hybrid DFT (HSE06) gives SrLaGa3O7 (Cmm2) a calculated minimum direct energy gap of 5.04 eV and a calculated E_g (with SOC) of 5.04 eV.
r2SCAN+rVV10 predicts that triclinic Zn4Be3H4Te5 (P1) has a calculated minimum direct energy gap of 2.28 eV.
hybrid DFT (HSE06) predicts that GeS2 (I41/acd) has a calculated minimum direct energy gap of 3.53 eV, a calculated E_g (with SOC) of 3.53 eV, a density of 2.83 g/cm^3 and an energy above the lowest-energy combination of other phases of 16 meV/atom. In experiments on GeS2 (phase not stated), the band gap is 3.4 eV and the density is 3.09 g/cm³.
hybrid DFT (HSE06) predicts that rhombohedral copper rhenium chloride (Cu2ReCl6) (R-3) has a calculated minimum direct energy gap of 2.27 eV and a calculated E_g (with SOC) of 2.04 eV.
DFT (r2SCAN) predicts that LiYC (P42/mmc) (no spin) has a calculated minimum direct energy gap of 0.19 eV.
hybrid DFT (HSE06) predicts that cubic actinium phosphide (AcP) (Fm-3m) has a calculated minimum direct energy gap of 0.75 eV and a calculated E_g (with SOC) of 0.47 eV.
hybrid DFT (HSE06) predicts that Hg2CdSe3 (Cc) has a calculated minimum direct energy gap of 0.37 eV.
hybrid DFT (HSE06) gives tetragonal CdIn2GeN4 (I-42m) a calculated minimum direct energy gap of 1.19 eV, a density of 6.87 g/cm^3 and an energy above the lowest-energy combination of other phases of 82 meV/atom.
hybrid DFT (HSE06) predicts that orthorhombic strontium lutetium copper sulfide (SrLuCuS3) (Cmcm) has a calculated minimum direct energy gap of 2.49 eV and a calculated E_g (with SOC) of 2.25 eV.
hybrid DFT (HSE06) predicts that Na2Mo3Te4 (P-1) has a calculated minimum direct energy gap of 1.37 eV and a calculated E_g (with SOC) of 1.24 eV.
hybrid DFT (HSE06) gives tetragonal beryllium thorium nitride (Be4ThN4) (I422) a calculated minimum direct energy gap of 2.65 eV and a calculated E_g (with SOC) of 2.26 eV.
r2SCAN+rVV10 predicts that Re3Si4Te3 (Im-3m) has a calculated minimum direct energy gap of 0.48 eV.
hybrid DFT (HSE06) predicts that orthorhombic potassium gallium oxide (KGaO2) (Pbca) has a calculated minimum direct energy gap of 4.94 eV, a calculated E_g (with SOC) of 4.94 eV, a density of 3.83 g/cm^3 and an energy above the lowest-energy combination of other phases of -132 meV/atom. Experiment gives it a density of 3.78 g/cm³.
hybrid DFT (HSE06) predicts that chalcopyrite CuInTe2 has a calculated minimum direct energy gap of 1.02 eV and a calculated E_g (with SOC) of 0.77 eV. In experiments on it, the band gap is 0.95 eV.
HSE06+D3 gives LiCu3I4 (Pnma) a calculated minimum direct energy gap of 3.20 eV, a calculated E_g (with SOC) of 2.98 eV, a density of 5.44 g/cm^3 and an energy above the lowest-energy combination of other phases of 36 meV/atom.
HSEsol gives cubic magnesium hafnium fluoride (MgHfF6) (Fm-3m) a calculated minimum direct energy gap of 9.79 eV, a density of 4.24 g/cm^3 and an energy above the lowest-energy combination of other phases of -22 meV/atom.
hybrid DFT (HSE06) predicts that tetragonal SiAs2Te4 (P4_2/m) has a calculated minimum direct energy gap of 1.50 eV and a calculated E_g (with SOC) of 1.33 eV.
hybrid DFT (HSE06) predicts that monoclinic Ba2WO2N2 (P2_1/c) has a calculated minimum direct energy gap of 4.07 eV and a calculated E_g (with SOC) of 4.04 eV.
hybrid DFT (HSE06) gives monoclinic BeAl2SiP4 (Pc) a calculated minimum direct energy gap of 2.28 eV, a density of 2.41 g/cm^3 and an energy above the lowest-energy combination of other phases of 23 meV/atom.
hybrid DFT (HSE06) predicts that orthorhombic Rb2As2P (Fmmm) has a calculated minimum direct energy gap of 1.02 eV and a calculated E_g (with SOC) of 1.02 eV.
DFT (r2SCAN) gives monoclinic magnesium gold hafnium oxide (MgAu2HfO4) (P2/m) a calculated minimum direct energy gap of 2.00 eV.
hybrid DFT (HSE06) gives tetragonal La6Sc4GaAl4BO24 (I-4c2) a calculated minimum direct energy gap of 4.74 eV, a calculated E_g (with SOC) of 4.72 eV, a density of 5.22 g/cm^3 and an energy above the lowest-energy combination of other phases of 51 meV/atom.
hybrid DFT (HSE06) gives monoclinic Al2Te2Se (Cc) a calculated minimum direct energy gap of 2.18 eV and a calculated E_g (with SOC) of 2.07 eV.
hybrid DFT (HSE06) gives Zn3Ge7P6 (P-4m2) a calculated minimum direct energy gap of 0.57 eV.
hybrid DFT (HSE06) gives rhombohedral gadolinium bismuth oxide (Gd3BiO6) (R-3) a calculated minimum direct energy gap of 4.21 eV.
hybrid DFT (HSE06) gives triclinic strontium silver beryllium fluoride (Sr7Ag24BeF48) (P1) a calculated minimum direct energy gap of 0.38 eV.
hybrid DFT (HSE06) predicts that cubic Sr2TiSiO6 (Fm-3m) has a calculated minimum direct energy gap of 3.95 eV and a calculated E_g (with SOC) of 3.93 eV.
hybrid DFT (HSE06) gives RuOsP4 (P2/m) a calculated minimum direct energy gap of 1.82 eV and a calculated E_g (with SOC) of 1.19 eV.
hybrid DFT (HSE06) gives monoclinic yttrium scandium aluminum oxide (Y2ScAlO6) (P2_1/c) a calculated minimum direct energy gap of 6.50 eV, a calculated E_g (with SOC) of 6.33 eV, a density of 5.15 g/cm^3 and an energy above the lowest-energy combination of other phases of 43 meV/atom.
r2SCAN+rVV10 predicts that Na2ZnZrSe4 (Cm) has a calculated minimum direct energy gap of 0.80 eV.
hybrid DFT (HSE06) gives monoclinic lithium strontium aluminum nitride (LiSrAlN2) (P2_1/c) a calculated minimum direct energy gap of 3.54 eV and a calculated E_g (with SOC) of 3.47 eV.
hybrid DFT (HSE06) gives cubic spinel Zn2GeO4 (Fd-3m) a calculated minimum direct energy gap of 3.47 eV and a calculated E_g (with SOC) of 3.47 eV. Experiment gives Zn2GeO4 (R-3) a band gap of 4.4 eV (powder, diffuse reflectance).